Calculated properties

## As2 Bi1 Cd3 P1 (P-6m2)
LDA results
DOS within ~0.2 eV of EF: 0.207 states/eV per atom

## Cu1 Ni7 (Fm-3m)
EAM (force field) results
polycrystalline longitudinal elastic wave velocity vl: 5.664 km/s
isotropic aggregate VS: 3.069 km/s
θD from elastic constants: 458.3 K

## wurtzite SiGe (P63mc)
GGA-PBE results
remark: doubtful: it includes the strain energy of another functional's geometry
total energy with respect to the P3m1 structure: 15.32 meV/atom

## Ga1 In1 S6 Sc2 (P-6m2)
MACE-MPA-0 (machine-learned potential) results
V/N: 22.3 Å³/atom

## Al5 Ga1 Zr6 (C2/m)
GGA-PBE results
remark: doubtful: it includes the strain energy of another functional's geometry
formation energy: -0.45 eV/atom

## wurtzite zinc oxide (P6_3mc)
optB88-vdW results
calculated lowest direct bandgap: 0.746 eV
expt.: band gap 3.2 eV (300 K)

## Mo2 Re1 S8 Ti1 (P3m1), lattice fixed to that of ZrMo2ReS8
r²SCAN results
maximum local spin moment: 0.636 μ_B

## SnSi5Ge6 (C2)
GGA-PBEsol results
V/N: 22.3 Å³/atom

## B2 nickel monoaluminide, +1.6% (110) biaxial strain, out-of-plane dimension fixed
GGA-PBEsol results
lowest optical phonon frequency at Γ (imaginary shown as negative): 273.4 cm-1

## La2 Mg17 (P6_3/mmc), -1% (11-20) biaxial strain
GGA-PBE results
calculated E_gap: 0.00 eV

## Ge2 Pb1 Si1 (P-4m2), uniaxial [110] strain of +0.5%
GGA-PBEsol results
remark: doubtful
DOS within ~0.2 eV of EF: 0.099 states/eV per atom

## Cu2 O2 Sr1 (I4_1/amd), +3% (001) biaxial strain, out-of-plane dimension fixed
LDA results
energy difference ΔE with respect to the unstrained lattice: 12.45 meV/atom
mean biaxial stress (tension positive): 4.504 GPa

## Ge1 Hf1 O6 Sr2 (Fm-3m)
r²SCAN results
V/N: 12.3 Å³/atom

## MoFeSn (P63/mmc)
GGA-PBEsol results
DOS within ~0.2 eV of EF: 0.839 states/eV per atom
maximum local spin moment: 2.042 μ_B

## InGaP2 (Cm), -0.75% uniaxial strain along [100]
PBE0@PBE results
calculated E_gap: 2.15 eV
expt.: InGaP2 (phase not stated): band gap 1.83 eV (p-type layer in tandem cell)

## Ge1 Si3 (C2), -4.5% (001) biaxial strain
GFN1-xTB (tight binding) results
remark: without LO-TO splitting
ω_max(Γ): 506 cm-1
expt.: Si0.75Ge0.25 (diamond-type random alloy, Fd-3m): highest zone-centre phonon 502 cm⁻¹ (film, 300 K, Raman scattering)

## Ge1 Ni1 Pt1 Si1 (Pm)
PET-OMat-S (machine-learned potential) results
formation energy: -0.46 eV/atom

## NbMo3C2N2 (P3m1), +1.6% uniaxial strain along [11-20]
MACE-MPA-0 (machine-learned potential) results
V/N: 10.6 Å³/atom

## B1 N2 Sc1 (Cm), -2% (001) biaxial strain
GGA-PBE results
remark: doubtful
orientationally averaged effective hole mass (harmonic average): 0.752 m₀

## NaLi2H3 (P-3m1), +2% uniaxial strain along [11-20]
HSE06 results
calculated E_gap: 4.72 eV

## In1 N2 Sc1 (R-3m), -2% (0001) biaxial strain
GGA-PBEsol results
ε⊥ (normal to the (0001) plane): 1.154 %

## TaVO5 (I4mm), on the lattice of TaNbO5
GGA-PBE results
remark: doubtful: the gap is so narrow that the bands may be crossed or inverted
calculated E_gap: 0.03 eV

## Al1 B2 N3 (Cmc2_1), +0.8% (010) biaxial strain
r²SCAN results
effective mass of electrons: 0.86 m₀

## Hg2 Ti3 Zr3 (R32), -1% (10-10) biaxial strain
LDA results
V/N: 18.3 Å³/atom